DFT results

1. BaWGe (P4/nmm), on the lattice of BaMnGe: DFT-PBE mean distance to the nearest neighbour 2.911 Å, mean distance from the W site to its 4 nearest neighbours 2.684 Å
2. GaSbSe3, sheet, on the lattice of InSbSe3: DFT (r2SCAN) work function 5.49 eV
3. HfZr2TaN4 (P3m1), -1.5% biaxial strain in the (0001) plane: DFT-PBE density of states within about 0.4 eV of the Fermi level 0.332 states/eV per atom, energy relative to the unstrained cell 9.787 meV/atom, mean in-plane stress, positive in tension -9.096 GPa
4. TaRhCo2 (P4/mmm): SevenNet-0 (machine-learned potential) elastic constant C44 60.03 GPa, Poisson's ratio (Hill average) 0.388, longitudinal speed of sound in a polycrystal 4.816 km/s, transverse speed of sound in a polycrystal 2.060 km/s, elastic Debye temperature 293.9 K
5. AsS (P63mc): r2SCAN+rVV10 density of states within about 0.2 eV of the Fermi level 0.718 states/eV per atom, mean Fermi velocity 3.799 10⁵ m/s
6. HfSnS4 (P-4m2): DFT-PBEsol (remark: doubtful) density of states within about 0.2 eV of the Fermi level 0.111 states/eV per atom
7. LaCo5P3 (Cmcm): DFT-PBE net moment 0.00 μB/atom
8. Y3AlN4 (R-3m): DFT (LDA) shear modulus (Hill average) 106.8 GPa, Young's modulus (Hill average) 270.4 GPa, elastic constant C11 330.0 GPa, elastic constant C12 138.0 GPa, elastic constant C13 103.8 GPa
9. Pb2SnTiS6 (Amm2): HSEsol calculated smallest direct gap 2.197 eV
10. Pb2ZrTiO6 (P4/mmm), started as P4/mmm: DFT (r2SCAN) volume 13.3 Å³/atom
11. CuPt-ordered Ga0.5In0.5Sb (R3m): PBE+D3 volume 32.9 Å³/atom
12. trigonal tellurium, -3% biaxial strain in the (0001) plane: DFT (LDA) volume 30.3 Å³/atom; vs experiment: unstrained Te (P3121): volume 33.99 Å³/atom (diffraction)
13. YLuTa2O8 (C2), +2.4% biaxial strain in the (001) plane: mBJ mean electron mass 2.01 m_e
14. Ba2TiSnO6 (P4/mmm), +2% uniaxial strain along [001], other dimensions held: r2SCAN+rVV10 mean electron mass 0.39 m_e
15. ordered GaSe0.25S0.75 (P3m1): PBEsol+D3 volume 21.7 Å³/atom
16. MoAs2 (I4/mmm): PBE+D3(BJ) energy of formation -0.06 eV/atom